RuIr (P4/mmm, no. 123), (110)-oriented surface, 5.7 Å thin film by DFT-LDA (remark: doubtful: it includes the strain energy of another functional's geometry) → surface formation energy 3.7 J m-2
Ga3Se2S, 2D slab by GGA-PBE → ionization potential 5.9 eV
Pt5Rh3 (I4/mmm, no. 139) by r2SCAN meta-GGA → E_form 0.0 eV atom⁻¹
GeSb2Te4, neutral Te(Ge) in a sheet, 28 atoms per supercell, pure elements as reference by PET-OMat-S (machine-learned potential) → defect formation enthalpy ΔHf 0.5 eV
IrPtSi2 (Pmc2_1, no. 26), (010)-oriented surface, 12.2 Å thin film by PET-OMAD-S (machine-learned potential) → surface formation energy 2.4 J m-2
Ni3Sn4 (C2/m), (110) surface, 3.8 Å film by GGA-PBEsol → D(E) averaged from about 0.2 eV below to about 0.2 eV above EF 0.736 states/eV per atom
wurtzite ZnS (P6_3mc, no. 186), (11-20)-oriented surface, 3.8 Å thin film by HSE06@PBE → ionization potential 7.2 eV; vs experiment: ZnS (phase not stated): ionisation energy = 7.5 eV (photothreshold)
Sc3Ga2N5 (C2/m), C substituting for N (next to 3 Ga and 3 Sc), 1 in 15 by GGA-PBEsol → a-axis lattice constant 10.34 angstrom, unit-cell parameter b 3.121 angstrom, unit-cell parameter c 7.552 angstrom, ⟨d⟩ from the doped site to its 6 NNs 2.197 angstrom, atomic volume change ΔΩ/Ω0 1.102 %
SiC (C2/m, no. 12), neutral v(Si) (4-fold site), 48-atom supercell, Si-rich conditions by r²SCAN+D3(BJ) → defect formation enthalpy ΔHf 2.5 eV
MnFe2Co2 (Immm, no. 71), (001)-oriented surface, 6.1 Å thin film by GGA-PBEsol (remark: doubtful) → net spin moment 1.0 Bohr magnetons per atom
InAlGa2 (Pmmm, no. 47) by GGA-PBE (remark: doubtful: the cell and its end members may not have kept one structure) → alloy formation enthalpy from the Pmmm parent compounds InAl3 and InGa3 7.584 meV/atom
4H-SnS2, 2D slab, 3-layer stack by HSE06@PBE → computed lowest direct bandgap 2.352 eV; vs experiment: bulk SnS2 (CdI2 type, P-3m1): smallest direct gap = 2.88 eV (single crystal, forbidden direct transitions, optical absorption)
PtNiAl3 (P3m1, no. 156), (11-20)-oriented surface, 8.2 Å thin film by WC → D(E) averaged from about 0.2 eV below to about 0.2 eV above EF 0.337 states/eV per atom
HfWO5 (Cc, no. 9) by CHGNet 0.3.0+D3(BJ) (machine-learned potential) → volume per atom 12 Å^3/atom
Fe3Ni3Au2 (P2/m, no. 10) by LDA (VWN) (remark: doubtful: it includes the strain energy of another functional's geometry) → alloy formation enthalpy from the P2/m parent compounds Fe3Ni5 and Fe3Au5 64.89 meV/atom
O3-NaTiO2, (11-20)-oriented surface, 6.0 Å thin film by GGA-PBE → D(E) averaged from about 0.2 eV below to about 0.2 eV above EF 0.500 states/eV per atom
Sn3GeS4Se4 (P3m1, no. 156) by PBE+D3(BJ) (remark: doubtful) → static k value 20
Na2SO4-V by DFT-LDA → volume per atom 12 Å^3/atom; vs experiment: volume = 12.67 Å³/atom (diffraction)
CuSe (Pmmn, no. 59), 2D slab, 3-layer stack by DFT-LDA → D(E) averaged from about 0.2 eV below to about 0.2 eV above EF 0.422 states/eV per atom
Mg3Zn2O5 (C2/m) by DFT-LDA → compression modulus 187 GPa
NiHI (P6_3/mmc, no. 194) by GGA-PBE → a-axis lattice constant 4.404 angstrom, unit-cell parameter c 6.454 angstrom, ρ 5.717 g/cm^3, average nearest-neighbor distance ⟨dNN⟩ 1.923 angstrom, minimum atomic pair distance r_min 1.614 angstrom
AlIn2Ga9N12 (P31m, no. 157) by PET-OMat-S+D3(BJ) (machine-learned potential) → volume per atom 12 Å^3/atom
α-Ga2O3, (0001)-oriented surface, 4.5 Å thin film by HSE06@PBE → ionization potential 7.5 eV
BaMg2 (P6_3/mmc, no. 194) by DFT-LDA → E_form -0.1 eV atom⁻¹; vs experiment: formation enthalpy = -0.022 eV/atom (Laves phase)